First-principles data

r²SCAN run on monoclinic Cu4Pt3Co (C2/m, #12) finished: cell volume per atom = 13 Å3/atom
r²SCAN run on double perovskite TaLa2NaO6, biaxially strained by +2.4% in the (100) plane, cell otherwise fixed finished: hole effective mass mh* harmonically averaged over directions = 3.212 m_0, E(ε) − E(0) = 11.62 meV/atom, mean biaxial stress (tension positive) = 5.566 GPa
AK13 run on triclinic Sb4Ta2O11 (P-1, #2), biaxially strained by +3% in the (001) plane, cell otherwise fixed finished: effective mass of electrons = 1.20 m_0
GGA-PBEsol run on orthorhombic HfTi2CrN4 (Cmmm, #65), uniaxial strain ∥ [010]: +1%, transverse dimensions constant finished: mean NN distance = 2.107 Å, shortest bond length from Ti to its first coordination sphere = 2.125 Å, longest center-to-vertex distance in the Ti coordination polyhedron = 2.142 Å
DFT-LDA run on Ag3HgSe2 (R32) finished: ΔHf = 0.0 eV per atom
AM05 run on Ti6MnSb2 (P-62m) finished: DOS near EF (about ±0.2 eV) = 1.139 states/eV per atom
GGA-PBEsol run on tetragonal PbTaBa2O6 (P4/mmm, #123) (remark: without LO-TO splitting) finished: maximum zone-center phonon frequency (no LO-TO splitting) = 729 cm⁻¹
AM05 run on monoclinic GaAl3Ru2 (C2, #5) finished: ΔHf = -0.6 eV per atom
PET-OMat-S (machine-learned potential) run on tetragonal ZnMgC (P4_222, #93) finished: Γ-point frequency of the computational cell's topmost phonon branch = 452.6 cm⁻¹, ΔE vs. F-43m order = 83.78 meV/atom
r2SCAN+rVV10 run on hexagonal Al2Ag3Sr (P6/mmm, #191), -3% axial strain in the [0001] direction finished: DOS near EF (about ±0.2 eV) = 0.471 states/eV per atom, tension-positive uniaxial stress = -1.923 GPa
GGA-PBEsol run on A15 IrV3, (110) in-plane biaxial strain of +2.4% (remark: doubtful) finished: DOS near EF (about ±0.2 eV) = 0.757 states/eV per atom
GGA-PBEsol run on Pt2Ni3In4 (P3m1) finished: stiffness matrix element C33 = 230.5 GPa, stiffness matrix element C44 = 45.51 GPa, Hill-averaged Poisson ratio = 0.362, speed of sound (longitudinal, polycrystalline) = 4.052 km/s, polycrystalline shear wave velocity = 1.887 km/s, Debye temperature ΘD from the average sound velocity = 244.8 K
HSE run on PuGe3 (P4/mmm) finished: DOS near EF (about ±0.4 eV) = 0.395 states/eV per atom, maximum atom-resolved spin moment = 4.660 μB
HSE run on rhombohedral GaTi2C (R3m, #160), uniaxial strain ∥ [1-100]: +2%, transverse dimensions constant finished: calculated electronic band gap = 0.0 eV
r²SCAN run on tetragonal SnTi7 (I4/mmm, #139) (remark: doubtful) finished: DOS near EF (about ±0.2 eV) = 0.942 states/eV per atom, spin polarization around the Fermi energy = 14.68 %, G_Hill = 39.77 GPa, VRH Young's modulus = 106.3 GPa, stiffness matrix element C11 = 174.8 GPa, stiffness matrix element C12 = 61.21 GPa
rSCAN run on tetragonal HgPbSeTe (P4mm, #99), in the PbSnSeTe lattice finished: DOS near EF (about ±0.2 eV) = 0.550 states/eV per atom
GGA-PBEsol run on tetragonal AgBaTeF (P4/nmm, #129), in the EuAgTeF lattice finished: compression modulus = 88 GPa
HSE run on CoRh3As4S4 (R3) (remark: doubtful) finished: effective mass of electrons = 0.54 m_0
MS1 run on rhombohedral Ga4AlNAs4 (R3m, #160) (remark: doubtful: it includes the strain energy of another functional's geometry) finished: ΔHf = -0.3 eV per atom
GGA-PBEsol run on tetragonal MgAu3 (I4/mmm, #139) finished: stiffness matrix element C13 = 123.7 GPa, stiffness matrix element C33 = 168.2 GPa, stiffness matrix element C44 = 51.37 GPa, Hill-averaged Poisson ratio = 0.382, speed of sound (longitudinal, polycrystalline) = 3.466 km/s, polycrystalline shear wave velocity = 1.517 km/s
GGA-PBEsol run on Pd4AuCuSn2 (Pmmm), -4.5% biaxial strain in the (001) plane finished: cell volume per atom = 15 Å3/atom
HSE run on trigonal RhBaO6Br (P312, #149), in the BaRhO6I lattice finished: calculated electronic band gap = 1.6 eV
DFT-LDA run on monoclinic TaBiBa2O6, (010) in-plane biaxial strain of -3% finished: calculated minimum direct band gap = 2.341 eV [observed: TaBiBa2O6 (R-3): band gap = 3.2 eV (film, 40 nm, optical absorption)]
r²SCAN run on tetragonal GaIn3P4 (I-42m, #121), in the In3GaAs4 lattice finished: stiffness matrix element C33 = 76.90 GPa, stiffness matrix element C44 = 44.29 GPa, Hill-averaged Poisson ratio = 0.174, speed of sound (longitudinal, polycrystalline) = 4.674 km/s, polycrystalline shear wave velocity = 2.936 km/s, Debye temperature ΘD from the average sound velocity = 321.0 K